Computed values

## Zn2TiO4 (P4122)
r2SCAN results
density: 5.34 g/cm³
cohesive energy: 5.07 eV/atom
lab value: Zn2TiO4 (spinel, Fd-3m): density = 5.32 g/cm³ (X-ray density)

## PdSi3P4 (I-42m)
r²SCAN+rVV10 results
lowest optical vibration: 103 cm⁻¹
highest vibration at Γ, with the longitudinal shift: 523 cm⁻¹

## strontium zincate (SrZnO2) (Pnma)
r2SCAN results
hole mass in the heaviest direction: 43.39 mₑ
holes' distance to the next band at their edge: 0.01 eV
electrons' least distance to the next band, among the states near their edge: 1.27 eV
holes' least distance to the next band, among the states near their edge: 0.00 eV

## Tl2SnF4 (Fmm2)
vdW-DF-cx results
net magnetic moment: 0.0 μB/atom

## K4HgP2 (R-3m)
DD-r²SCANH with spin-orbit coupling results
calculated band gap: 2.4 eV

## MoH2 (Fm-3m)
linear response in PBEsol results
electron-phonon coupling λ: 0.86

## NaZn3BO5 (P1)
r2SCAN results
density: 4.88 g/cm³
energy above competing phases: 98 meV/atom
cohesive energy: 4.45 eV/atom

## perovskite barium hafnium sulfide
r²SCAN with independent particles and HSE06's gap, where absorption reaches 1 per μm results
remark: 0.84 eV above the gap
photon energy at which absorption reaches 1 per μm: 2.51 eV

## MgPdSn (F-43m)
PBEsol results
formation energy: -0.6 eV/atom

## Na2MgSiS4 (I-4)
r2SCAN results
density: 2.03 g/cm³
energy above competing phases: 25 meV/atom
cohesive energy: 3.83 eV/atom

## PbPd2Te6 (P-3m1)
r2SCAN results
net magnetic moment: 0.0 μB/atom

## MoO3·H2O (Cmc2_1), non-spin-polarized
r²SCAN+rVV10 results
calculated least direct gap: 3.07 eV

## molybdenum boron carbide (Mo2BC) (Cmcm)
r2SCAN results
net magnetic moment: 0.0 μB/atom

## Li2IrGe (F-43m)
linear response in PBEsol results
electron-phonon coupling λ: 0.43

## RbSbO2 (C2/c)
HSE06 results
calculated least direct gap: 3.13 eV

## LaRh2P2 (P4/nmm)
PBEsol with the coupling to phonons results
Sommerfeld coefficient γ: 11.86 mJ/(mol K²)

## Ba2CuS2Br2 (I4/mmm)
r²SCAN+rVV10 results
net magnetic moment: 0.0 μB/atom

## alpha-tungstia (P4/nmm)
r2SCAN results
volume: 14 Å³/atom
lab value: volume = 13.83 Å³/atom (diffraction)

## ThBeSi (P6_3/mmc)
r2SCAN results
phonon-limited resistivity at 300 K: 12 μΩ cm

## LuAg2Si2 (I4/mmm)
r2SCAN results
formation energy: -0.3 eV/atom

## PdTl (P6/mmm)
r²SCAN+rVV10 results
net magnetic moment: 0.0 μB/atom

## YRuSiH (P4/nmm), wavelength: 633, thickness: 10
r²SCAN, for the best-conducting or the mean polarisation results
energy of the lowest plasmon for the best-conducting or the mean polarisation: 17.85 eV

## Pb2SnF6 (P4/nmm)
a learned potential, harmonic, on a structure that the potential relaxed and DFT didn't results
lowest optical phonon at Γ (negative if imaginary) by a learned potential: -52 cm⁻¹
highest phonon at Γ without the LO shift by a learned potential: 445 cm⁻¹
lowest phonon among the waves that double the cell (negative if imaginary) by a learned potential: -76 cm⁻¹
most imaginary phonon (negative, or 0 if there is none) by a learned potential: -76 cm⁻¹
top of the phonon spectrum by a learned potential: 483 cm⁻¹

## YF3 (Cmcm)
HSE06 results
calculated least direct gap: 9.97 eV

## CuZn2AlS4 (I-4), temperature: 300
r2SCAN results
lattice thermal conductivity in its best direction at 300 K by the Boltzmann equation in r2SCAN: 12.68 W/(m K)
lattice thermal conductivity in its worst direction at 300 K by the Boltzmann equation in r2SCAN: 12.41 W/(m K)
ratio of the best direction's lattice thermal conductivity to the worst's at 300 K by the Boltzmann equation in r2SCAN: 1.02
mean lattice thermal conductivity with one isotope of each element at 300 K by the Boltzmann equation in r2SCAN: 12.65 W/(m K)
mean width of the phonons, as a share of their frequency, at 300 K by the Boltzmann equation in r2SCAN: 2.1 %
free path beyond which half of the heat is carried at 300 K by the Boltzmann equation in r2SCAN: 351.4 nm

## AgScSe2 (R-3m)
HSE06 results
net magnetic moment: 0.0 μB/atom

## ScTcB2 (Amm2)
PBE results
volume: 11 Å³/atom

## SrMgZn4P4 (C2/m)
r2SCAN results
calculated band gap: 0.9 eV

## MgSbO(BO3) (Pnma)
HSE06 results
remark: without LO-TO splitting
highest zone-center phonon frequency: 1396 cm-1

## LiCuMgTe2 (P3m1)
r²SCAN+rVV10 results
formation energy: -0.7 eV/atom

## Ba4Nb2O9 (P63/m)
HSE06 results
calculated band gap: 5.2 eV

## NiGaSb (F-43m)
r2SCAN results
resistivity at 300 K of a square wire 8 nm wide in r2SCAN: 20.5 μΩ cm